Computed values

At the SevenNet-0 (machine-learned potential) level, Ni3Ga2Zn [P-3m1] shows a formation energy of -0.35 eV atom⁻¹. According to DFT (PBEsol), orthorhombic GaAl3Mo4Zr4 [Amm2] ((001)-plane biaxial strain: +1.2%) has a N(E) within ~0.4 eV of E_F of 0.533 states/eV per atom and an average in-plane normal stress (+ tensile, − compressive) of 3.567 GPa. According to hybrid DFT (HSE06), rhombohedral AgNb2C [R-3m] has a lowest q = 0 optical phonon frequency ν_opt (minus sign if imaginary) of 69.19 1/cm. At the hybrid DFT (HSE06) level, tetragonal NiPd2Ta [P4/mmm] ((001) in-plane biaxial strain of -3.6%, no out-of-plane cell relaxation) (remark: without LO-TO splitting) shows a highest optical phonon frequency at Γ of 273 1/cm. At the DFT (PBEsol) level, rhombohedral Zn3Cd3MgSe7 [R3m] shows a bulk modulus K of 55 GPa. According to DFT (r2SCAN), trigonal Sn4Ge2SeTe5 [P3m1] has an electron effective mass of 0.28 m_e. At the DFT (PBEsol) level, orthorhombic AgAu2CuCs4 [Pmm2] shows a calculated energy band gap of 0.00 eV. At the HISS+SOC level, rhombohedral LiAg4I5 [R-3m] shows a calculated minimum direct band gap of 2.554 eV. At the SevenNet-0 (machine-learned potential) level, orthorhombic LuNbO4 (lutetium orthoniobate) [Cmcm] shows a lowest q = 0 optical phonon frequency ν_opt (minus sign if imaginary) of 83.20 1/cm. According to DFT (PBEsol), orthorhombic Al3GaAsP2Sb [Amm2] (remark: doubtful: the gap is so narrow that the bands may be inverted) has an electron effective mass of 0.10 m_e. According to PET-MAD-S 1.6 (machine-learned potential), monoclinic AuAgCa2P2 [C2/m] has a V/N of 20.8 A^3/atom. At the MACE-MPA-0+D3(BJ) (machine-learned potential) level, monoclinic InSc2Y3N6 [C2/m] (+3.6% uniaxial deformation along [010]) shows a V/N of 13.4 A^3/atom. According to DFT (PBEsol), tetragonal Ni2AgMo [I-4m2] has a lowest q = 0 optical phonon frequency ν_opt (minus sign if imaginary) of 159.7 1/cm, an e-ph resistivity at 300 K (I ∥ ab) of 22.00 uOhm cm, a c-axis resistivity due to electron-phonon scattering at 300 K of 78.81 uOhm cm, an e-ph coupling constant of 0.320 and a mean free path of electrons at 300 K of 4.236 nm. According to DFT (LDA), rhombohedral Cd5SSe3Te [R3m] (-1.2% uniaxial deformation along [11-20]) has a strain-induced change in total energy of 0.455 meV/atom and a uniaxial stress (tension positive) of -0.454 GPa. According to hybrid DFT (HSE06), MnCo2Sn [Fm-3m] (+3% biaxial strain in the (001) plane, other dimensions held) (remark: doubtful) has a lowest q = 0 optical phonon frequency ν_opt (minus sign if imaginary) of 141.8 1/cm. At the DFT (r2SCAN) level, rhombohedral W2Sr3O9 [R-3m] shows a V/N of 12.8 A^3/atom. At the DFT (PBEsol) level, hexagonal AlB2 (aluminium diboride) [P6/mmm] shows a N(E) within ~0.2 eV of E_F of 0.124 states/eV per atom, a G_H of 133.1 GPa, an aggregate Young's modulus Y (VRH) of 324.3 GPa, a C11 of 572.8 GPa, a C12 of 86.74 GPa and a C13 of 14.54 GPa. When it is measured, the Young's modulus is 500 GPa (single crystal, platelets, tensile, in platelet plane). According to DFT (r2SCAN), tetragonal Cd2RuHf3 [P4/mmm] has a density of 12.15 g/cm3, a mean nearest-neighbour distance of 2.907 Å, a lattice parameter a of 3.209 Å, a lattice constant c of 11.43 Å and an average first-shell bond length around the Hf site of 3.058 Å. At the hybrid DFT (HSE06) level, WAlO4 [Cmmm] shows a lowest q = 0 optical phonon frequency ν_opt (minus sign if imaginary) of 168.1 1/cm. At the PET-OMAD-S (machine-learned potential) level, BaCa2C3N6 [C2/m] shows a bulk modulus K of 62 GPa. At the rVV10 level, rhombohedral VTe2 (vanadium(IV) telluride) [R3m] shows a V/N of 26.5 A^3/atom. When VTe2 (C2/m) is measured, the volume is 24.47 Å³/atom (diffraction). At the DFT (r2SCAN) level, Mo2GaC MAX phase [P63/mmc] (+2% uniaxial strain along [1-100]) shows a lowest q = 0 optical phonon frequency ν_opt (minus sign if imaginary) of 81.91 1/cm. At the HISS level, cubic GaBi (gallium bismide) [Fm-3m] shows a V/N of 25.7 A^3/atom. According to DFT (PBEsol), orthorhombic ScPO4 (scandium(III) phosphate) [Cmmm] (remark: doubtful) has a mean clamped-ion dielectric constant of 4.474 and a zero-frequency electronic refractive index (directional average) of 2.115. At the BEEF-vdW level, HfZrSe2Te2 [P-6m2] shows a V/N of 30.4 A^3/atom. At the rev-vdW-DF2 level, 1T-platinum disulphide shows a V/N of 18.1 A^3/atom. In the lab, PtS2 (P-3m1) shows a volume of 18.26 Å³/atom (diffraction). At the PBEsol+DMFT level, monoclinic Co2MgSr3O6 [C2] (remark: not the ground state) shows a calculated energy band gap of 2.91 eV. According to PET-OMat-S (machine-learned potential), trigonal Ni3Rh5Ir [P31m] (remark: without LO-TO splitting) has a highest optical phonon frequency at Γ of 253 1/cm. According to PET-MAD-S 1.6 (machine-learned potential), monoclinic Al2Ga3As4Sb [Cm] has a G_H of 37.45 GPa, an aggregate Young's modulus Y (VRH) of 93.59 GPa, a Poisson's ratio ν_H in the Hill approximation of 0.249, a Vickers hardness H_V from an empirical formula of 5.655 GPa, a longitudinal acoustic velocity (polycrystalline average) of 4.869 km/s and an aggregate shear-wave velocity V_S of 2.813 km/s. According to r2SCAN+SOC, tetragonal Rh2KP2 [I4/mmm] has a calculated energy band gap of 0.00 eV. According to revTPSS, orthorhombic CoPS (cobalt phosphosulphide) [Pmn21] (-2% uniaxial deformation along [100]) has a strain-induced change in total energy of 3.858 meV/atom and a uniaxial stress (tension positive) of -4.585 GPa. At the DFT (PBEsol) level, LaHfNbO6 [P-31c] shows a Θ_D (elastic) of 398.1 K.